Computed values

[r²SCAN] La4N2O3 (C2/m): computed band gap = 1.93 eV
[GGA-PBEsol] ordered Sc0.25In0.25Ga0.5N (C2/m): lowest optical phonon at the zone centre (negative if imaginary) = 123.3 cm⁻¹, mean lattice thermal conductivity at 300 K = 7.262 W/(m K), mean lattice thermal conductivity at 300 K with a single isotope of each element = 7.279 W/(m K)
[r²SCAN] FeSi (Pm-3m), at 3 GPa: density of states within about 0.2 eV of the Fermi level = 0.322 states/eV per atom, mean Fermi velocity = 1.702 10⁵ m/s, shear modulus (Hill average) = 138.8 GPa, Young's modulus (Hill average) = 358.1 GPa, elastic constant C11 = 515.7 GPa, elastic constant C12 = 168.9 GPa; vs observed: FeSi (P213) at ambient pressure: shear modulus 116.5 GPa (ultrasonic interferometry with synchrotron X-rays), Young's modulus 310 GPa
[DD-RSH-CAM] B2NP (P-4m2), at 2 GPa: computed smallest direct gap = 2.231 eV
[optB88-vdW] PbIrNb (F-43m): lowest optical phonon at the zone centre (negative if imaginary) = 157.9 cm⁻¹
[r²SCAN] ordered Ga0.75Al0.25P (P-43m): volume = 20.3 Å³/atom
[SevenNet-l3i5 (machine-learned potential)] ordered Ba0.5Ca0.5HgAl (P-3m1): bulk modulus = 38 GPa
[r²SCAN] InTi2ScN (P4/mmm): density = 5.716 g/cm³, mean distance to the nearest neighbour = 2.297 Å, mean distance from Ti to its 2 nearest neighbours = 2.098 Å, mean distance from Sc to its 2 nearest neighbours = 2.223 Å
[HSE] PdZr2Sb3 (P-4m2): density of states within about 0.2 eV of the Fermi level = 0.370 states/eV per atom
[GGA-PBEsol] Z-phase CrTaN: volume = 10.9 Å³/atom
[PET-MAD-S 1.6 (machine-learned potential)] NiRh2YB (P4/mmm), +1% uniaxial strain along [100]: energy relative to the unstrained cell = 1.091 meV/atom, uniaxial stress, positive in tension = 2.437 GPa
[PET-OMAD-S (machine-learned potential)] Zn4Hg2SeTe5 (P3m1): lowest optical phonon at the zone centre (negative if imaginary) = 15.16 cm⁻¹
[r²SCAN] ordered Sr0.5Ca2.5GeO (I4/mmm): highest zone-centre vibration of the computed cell = 409.8 cm⁻¹
[optPBE-vdW] MnCaSe2 (R-3m) (remark: not the ground state): largest spin moment on one atom = 4.346 μB
[HSE] zinc-blende HgSe (F-43m), -1% biaxial strain in the (110) plane: volume = 29.3 Å³/atom; vs observed: unstrained HgSe (F-43m): volume 28.15 Å³/atom (diffraction)
[GGA-PBEsol] Al3NPAs (Imm2): transverse speed of sound in a polycrystal = 3.928 km/s, elastic Debye temperature = 506.8 K
[r²SCAN] Nb2TaHfGe2 (I4mm): density of states within about 0.2 eV of the Fermi level = 0.345 states/eV per atom
[r2SCANh] CsCl2 (I4/mmm): computed band gap = 3.29 eV
[HSE] SrBa5S2Se4 (C2/m): hole mass (harmonic mean over directions) = 0.519 m_e, energy of mixing from Ba3SSe2 and Sr3SSe2 in the Immm structure = 8.295 meV/atom
[r²SCAN] Sc4GeSe2Te (P2/m): volume = 21.9 Å³/atom
[r2SCAN+rVV10] β-HfBaP2O8: mean electron mass = 0.74 m_e
[HSE] ScCuCl4 (I-4): volume = 29.8 Å³/atom
[GGA-PBEsol] atokite (SnPd3), +3% biaxial strain in the (110) plane, other dimensions held (remark: without LO-TO splitting): top optical phonon = 185 cm-1
[HSE] ZnAgKS2 (P2/c): computed band gap = 2.69 eV
[SOGGA11] actinium sesquioxide (Ac2O3) (P-3m1): volume = 17.9 Å³/atom; vs observed: volume 18.16 Å³/atom (diffraction)
[r²SCAN] Hf2NbSiC4 (P3m1): density of states within about 0.2 eV of the Fermi level = 0.407 states/eV per atom
[HSEsol] hcp aluminium: computed band gap = 0.00 eV; vs observed: Al (Fm-3m): band gap 0 eV (a metal, no gap)
[GGA-PBEsol] Mn3FeNi2 (P4/mmm) (remark: doubtful: it relaxed to a cell whose proportions differ from the given one's by over 8%): volume = 11.4 Å³/atom
[GGA-PBEsol] PdLaTe (P-6m2): volume = 24.5 Å³/atom
[TM] GaBNSb (P3m1) (remark: doubtful: it includes the strain energy of another functional's geometry): energy of formation = 0.09 eV/atom
[vdW-DF3-opt2] hexagonal-diamond germanium, +2% uniaxial strain along [1-100]: lowest optical phonon at the zone centre (negative if imaginary) = 37.52 cm⁻¹
[optB88-vdW] scheelite-type lutetium vanadate, +1% biaxial strain in the (110) plane, other dimensions held: computed band gap = 2.54 eV; vs observed: unstrained LuVO4 (I41/amd): band gap 3.8 eV (single crystal)